First-principles data

rhombohedral graphite (C) [R-3m] / rev-vdW-DF2 / unit cell dimension a 2.465 angstrom / mean nearest-neighbour (NN) spacing 1.423 angstrom [experiment: a = 2.46, c = 10.1 Å (graphite, rhombohedral (β), hexagonal axes)]
Zr$_{8}$CN$_{7}$ [No. 12] / GGA-PBE / DOS within ~0.4 eV of E$_{F}$ 0.306 states/eV per atom
TiNb$_{2}$Al$_{9}$ [No. 12], neutral Al vacancy (V$_{\mathrm{Al}}$) (site 2 of 5), 36-atom supercell, elemental reference states / AM05 (remark: doubtful: it includes the strain energy of another functional's geometry) / ΔE$_{f}$ 3.01 eV
In$_{4}$Sn$_{3}$Pb [No. 121] / LDA / DOS within ~0.4 eV of E$_{F}$ 0.548 states/eV per atom
SnGeSeTe(11$\bar{2}$0) surface [No. 160], d$_{slab}$ = 6.3 Å / GGA-PBE (remark: doubtful: it includes the strain energy of another functional's geometry) / surface energy γ 0.31 J/m2
manganese (Mn) [No. 225], (110) face, d$_{slab}$ = 13.5 Å / GGA-PBEsol (remark: doubtful) / mean nearest-neighbour (NN) spacing 2.343 angstrom / vertical distance between the film's topmost and bottommost nuclei 11.88 angstrom / shortest interatomic contact 2.236 angstrom
zinc silicon nitride (ZnSiN$_{2}$) [No. 160], (11$\bar{2}$0) face, d$_{slab}$ = 6.1 Å / GGA-PBE / electron affinity (EA) 4.24 eV
gray antimony (Sb), neutral C interstitial (C$_{\mathrm{i}}$), 32-site supercell / GGA-PBEsol / DOS within ~0.4 eV of E$_{F}$ 0.357 states/eV per atom
Co$_{6}$Fe$_{4}$NiPt [No. 42] / r²SCAN / DOS within ~0.4 eV of E$_{F}$ 0.812 states/eV per atom / spin polarisation near the Fermi level -68.30 % / largest on-site spin moment 2.914 Bohr magnetons
Cd3Zn2Se4Te [Cm], (010) surface, 8.6 Å film / PET-MAD-S 1.6 (machine-learned potential) / surface energy γ 0.35 J/m2
ordered Mg$_{0.8}$Cd$_{0.2}$O(010) surface [No. 71], d$_{slab}$ = 4.3 Å / LDA / electron affinity (EA) 3.14 eV
LuPd3 [Pm-3m] / optB88-vdW (remark: doubtful) / DOS within ~0.4 eV of E$_{F}$ 0.500 states/eV per atom
1T-HfS2 [P-3m1], sheet, 3 layers / rVV10 / cleavage energy E$_{cl}$ 0.40 J/m2
stishovite (silica) [No. 136], (100) face, d$_{slab}$ = 6.3 Å / SevenNet-0 (machine-learned potential) / surface energy γ 1.07 J/m2 [experiment: SiO2 (phase not stated): mean surface energy 0.307 J/m² (silica)]
Ag2CeYSe4 [C2/m], (100) surface, 12.3 Å film / PBE0 / theoretical VBM–CBM gap 3.06 eV
TaTiSi$_{2}$, (100) film, thickness t ≈ 10 Å (ordered-cell indices) / LDA / unit cell dimension a 4.453 angstrom / unit cell dimension b 7.452 angstrom / mean nearest-neighbour (NN) spacing 2.538 angstrom / distance between the outermost atomic planes 8.864 angstrom
ZrSc$_{3}$B$_{2}$C$_{4}$ [No. 38] / LAK (remark: doubtful: it includes the strain energy of another functional's geometry) / alloy formation enthalpy from the I4/mmm parent compounds Sc$_{2}$BC$_{2}$ and Zr$_{2}$BC$_{2}$ -11.38 meV per atom
alpha-germanium monosulfide, sheet, 2L / r²SCAN / theoretical VBM–CBM gap 1.69 eV [experiment: GeS (Pnma): band gap 1.6 eV (nanostructure, 60 layers, absorption edge)]
half-Heusler lithium zinc nitride / PBE+D3 / theoretical widest DOS gap near the Fermi level E$_{F}$ 0.559 eV / theoretical HOMO-LUMO gap 0.559 eV [experiment: band gap 1.98 eV (photoacoustic spectroscopy)]
LuLa, (11-20) film, approximately 11 Å thick, with Sc on the outermost La sites / GGA-PBE / DOS within ~0.2 eV of E$_{F}$ 1.862 states/eV per atom
Bi3SbSeTe5 [P1], Ti substituting for Bi (next to 1 Se and 5 Te), 1 in 9 / PBEsol0 (remark: doubtful) / theoretical widest DOS gap near the Fermi level E$_{F}$ 1.331 eV
In$_{2}$GaAlO$_{6}$ [No. 146] / GGA-PBEsol / effective mass of electrons 0.23 m₀
hafnium silicon selenide (HfSiSe) [No. 129], (100) face, d$_{slab}$ = 5.3 Å / GGA-PBE / work function 4.66 eV
ordered Zr$_{0.5}$Ti$_{0.5}$Si$_{2}$(010) surface [No. 38], d$_{slab}$ = 3.6 Å / LDA / work function 4.58 eV